Computed values

r2SCAN+rVV10 predicts that gallium nitride (#129) has a volume per atom of 12 A^3/atom. Experimentally, GaN (P63mc) has a volume of 11.52 Å³/atom (diffraction). DFT-PBEsol gives calcium magnesium silicide (#62) a volume per atom of 22 A^3/atom. In the lab, it shows a volume of 22.68 Å³/atom (100 K, diffraction). DFT (r2SCAN) predicts that α-IrSn₄ has a volume per atom of 23 A^3/atom. Experiment gives IrSn4 (I41/acd) a volume of 22.66 Å³/atom (diffraction). HSEsol predicts that Cs₃SnTe₃ (#15) has a volume per atom of 46 A^3/atom. Experiment gives it a volume of 45.48 Å³/atom (223 K, diffraction). DFT (r2SCAN) gives LaNiO₃ (#57) a volume per atom of 14 A^3/atom. In the lab, LaNiO3 (R-3c) shows a volume of 11.25 Å³/atom (diffraction). hybrid DFT (HSE06) gives Ag₂O₅Sr₄ (#12) a volume per atom of 18 A^3/atom. DFT (r2SCAN) gives CoNi3Pt2 (P2/m) a volume per atom of 12 A^3/atom. DFT (r2SCAN) gives Br₂CuOY (#129) a volume per atom of 22 A^3/atom. rev-vdW-DF2 predicts that Cs2Th2As3 (P-6m2) has a volume per atom of 39 A^3/atom. hybrid DFT (HSE06) gives CaB₅C₂N₂H₃ (#8) a volume per atom of 9 A^3/atom. DFT (r2SCAN) predicts that Ga₆In₆IrLa₄ (#229) has a volume per atom of 23 A^3/atom. DFT (r2SCAN) predicts that Fe₆Ga₆Hf (#71) has a volume per atom of 14 A^3/atom. DFT (r2SCAN) predicts that Fe₄Ge₂HfSi₂Zr₃ (#25) has a volume per atom of 16 A^3/atom. PBE0 gives Li2CaLuMgAlN4 (P21/c) a volume per atom of 11 A^3/atom. DFT (r2SCAN) predicts that AlN₆TaTi₂Zr₂ (#12) has a volume per atom of 10 A^3/atom. DFT (r2SCAN) gives cubic perovskite rubidium calcium hydride a volume per atom of 18 A^3/atom. Experiment gives it a volume of 18.80 Å³/atom (diffraction). DFT (r2SCAN) gives CoNiPt₄ (#156) a volume per atom of 14 A^3/atom. DFT (r2SCAN) gives orthorhombic YF3 (Pnma) a volume per atom of 12 A^3/atom. When YF3 (Pnma) is measured, the volume is 11.95 Å³/atom (diffraction). optB86b-vdW gives orpiment (As2S3) (P21/c) a volume per atom of 23 A^3/atom. Measurements on it find a volume of 23.38 Å³/atom (diffraction). r2SCAN+rVV10 gives Na3Al16Ge2 (Cmmm) a volume per atom of 18 A^3/atom. r2SCAN+rVV10 predicts that B₂In₂Nb₄Sn (#187) has a volume per atom of 17 A^3/atom. hybrid DFT (HSE06) gives boron phosphide (#186) a volume per atom of 12 A^3/atom. As measured, BP (F-43m) has a volume of 11.77 Å³/atom (diffraction). DFT-PBEsol gives In₂PRh₃ (#213) a volume per atom of 16 A^3/atom. r2SCAN+rVV10 predicts that Si₄Y₃ (#63) has a volume per atom of 21 A^3/atom.